{"formula": "trigonal CoAl2", "sg": "P-3m1, #164", "case": "at a pressure of 4 GPa", "xc": "MACE-MPA-0 (machine-learned potential)", "lowest q = 0 optical phonon frequency ν_opt (minus sign if imaginary) [cm⁻¹]": 172.3}
{"formula": "monoclinic MnFePd3Co3", "sg": "P2/m, #10", "xc": "GGA-PBEsol", "V/N [Å³ per atom]": 13}
{"formula": "hafnium disulfide (HfS2)", "case": "nanosheet, uniaxial strain of -2% parallel to the shortest primitive vector", "xc": "GGA-PBEsol", "valence band maximum below the vacuum level [eV]": 6.3}
{"formula": "Li2TaNbO6", "sg": "R-3", "case": "+4.5% uniaxial strain along [0001], other dimensions held", "xc": "GGA-PBE", "computed Eg [eV]": 2.6}
{"formula": "GST124 (GeSb2Te4)", "case": "nanosheet, both in-plane lattice constants changed by -0.75%", "xc": "MS2", "E(ε) − E(0) [meV/atom]": 1.113, "avg. in-plane σ2D (tension > 0) [N/m]": -0.915}
{"formula": "PbGe9", "sg": "Imm2", "xc": "GGA-PBE", "V/N [Å³ per atom]": 26}
{"formula": "hexagonal ordered Si0.25Ge0.75", "sg": "P-6m2, #187", "case": "+2% uniaxial deformation along [1-100], cell otherwise fixed", "xc": "GGA-PBEsol", "remark": "without LO-TO splitting", "highest phonon wavenumber at q = 0 (without LO–TO splitting) [cm⁻¹]": 444}
{"formula": "InAlSb2", "sg": "P-4m2", "xc": "r2SCAN+D3(BJ)", "remark": "without LO-TO splitting", "highest phonon wavenumber at q = 0 (without LO–TO splitting) [cm⁻¹]": 317}
{"formula": "monoclinic ordered Ga0.125Al0.875P", "sg": "Pm, #6", "case": "-1% axial strain in the [010] direction", "xc": "r²SCAN", "a-axis lattice constant [Å]": 6.361, "unit-cell edge length b [Å]": 7.654, "lattice constant c [Å]": 6.712, "ρ [g/cm^3]": 2.573, "mean distance to the closest neighbouring atom [Å]": 2.361, "minimum distance from Ga to its nearest neighbors [Å]": 2.362}
{"formula": "rhombohedral La2ScAlO6", "sg": "R-3, #148", "case": "(0001) plane strained biaxially by -0.8%", "xc": "GGA-PBE", "computed minimum direct energy gap [eV]": 4.492}
{"formula": "trigonal ordered In0.25Ga0.75N", "sg": "P3m1, #156", "case": "-2% axial strain in the [0001] direction", "xc": "GGA-PBEsol", "electron effective mass m* [mₑ]": 0.12}
{"formula": "CaCu5-type LaCo5", "sg": "P6/mmm, #191", "xc": "revTPSS", "average DOS within approximately ±0.2 eV of the Fermi level [states/eV per atom]": 1.573, "electron spin polarization in an energy window around EF [%]": -81.07, "maximum site-projected spin moment [μB]": 1.601, "lab value": "ordered moment = 1.76 μB (for Co, 293 K, time-of-flight neutron powder diffraction)"}
{"formula": "wurtzite gallium nitride", "xc": "rSCAN", "V/N [Å³ per atom]": 12, "lab value": "volume = 11.52 Å³/atom (diffraction)"}
{"formula": "monoclinic ordered CuCl0.25I0.75", "sg": "Cm, #8", "xc": "PET-MAD-S 1.6 (machine-learned potential)", "ΔEf [eV/atom]": -0.3}
{"formula": "Sb2S3", "sg": "R-3m", "case": "-0.75% biaxial strain in the (0001) plane", "xc": "r2SCAN+D4", "V/N [Å³ per atom]": 24, "lab value": "unstrained Sb2S3 (Pnma): volume = 24.25 Å³/atom (diffraction)"}
{"formula": "TiNi3GeSi3", "sg": "Pm", "xc": "GGA-PBEsol", "a-axis lattice constant [Å]": 5.628, "unit-cell edge length b [Å]": 2.915, "lattice constant c [Å]": 6.331, "ρ [g/cm^3]": 6.090, "mean distance to the closest neighbouring atom [Å]": 2.357, "conventional unit cell angle β [degrees]": 91.24}
{"formula": "triclinic InGaAl2Sb4", "sg": "P1, #1", "case": "P1-type order, 58% pairs of dissimilar atoms", "xc": "PET-MAD-S 1.6 (machine-learned potential)", "VRH shear modulus G [GPa]": 24.63, "E_Hill [GPa]": 63.04, "maximum zone-centre phonon frequency ω_max of the modelled cell [cm⁻¹]": 314.6, "energy per atom referenced to the Cm-ordered phase with 46% unlike pairs [meV/atom]": 0.618}
{"formula": "orthorhombic MnTiO4", "sg": "Cmmm, #65", "case": "(100) plane strained biaxially by +2.4%", "xc": "DFT-LDA", "remark": "doubtful: the gap is so narrow that the bands may be inverted", "orientationally averaged effective hole mass (harmonic average) [mₑ]": 1.309}
{"formula": "orthorhombic Si2GeO6", "sg": "C222, #21", "case": "+0.8% axial strain in the [100] direction", "xc": "GGA-PBE", "largest Ge–ligand distance in the first coordination shell [Å]": 1.745, "mean transverse strain ε_trans [%]": -0.280}
{"formula": "tetragonal Ag2Cu2Al", "sg": "I4mm, #107", "case": "(001) plane strained biaxially by -1.6%", "xc": "GGA-PBEsol", "V/N [Å³ per atom]": 14}
{"formula": "orthorhombic CsNbWO6", "sg": "Imma, #74", "case": "+4.5% biaxial strain in (100), no Poisson relaxation", "xc": "r2SCANh", "computed Eg [eV]": 3.6, "lab value": "unstrained CsNbWO6 (alloy, Fd-3m): band gap = 3.5 eV (diffuse reflectance)"}
{"formula": "trigonal ordered Ga0.625Al0.375Se", "sg": "P3m1, #156", "case": "(0001) plane strained biaxially by -1%", "xc": "HSE06@PBE", "computed minimum direct energy gap [eV]": 2.339}
{"formula": "tetragonal ordered In0.5Al0.5P", "sg": "P-4m2, #115", "case": "+0.8% axial strain in the [001] direction", "xc": "GGA-PBEsol", "computed Eg [eV]": 1.5, "lab value": "In0.5Al0.5P (alloy, F-43m): smallest direct gap = 2.61 eV (film, 6e+17 carriers per cm³, p-type cladding layer in laser structure, photoreflectance)"}
{"formula": "trigonal In2GaP2As", "sg": "P3m1, #156", "xc": "GGA-PBEsol", "C44 [GPa]": 29.40, "Hill-averaged Poisson ratio": 0.283, "estimated Vickers hardness (empirical correlation) [GPa]": 5.027, "polycrystalline longitudinal sound velocity [km s⁻¹]": 4.728, "polycrystalline transverse sound velocity [km s⁻¹]": 2.599, "Debye temperature ΘD from the average sound velocity [K]": 297.0}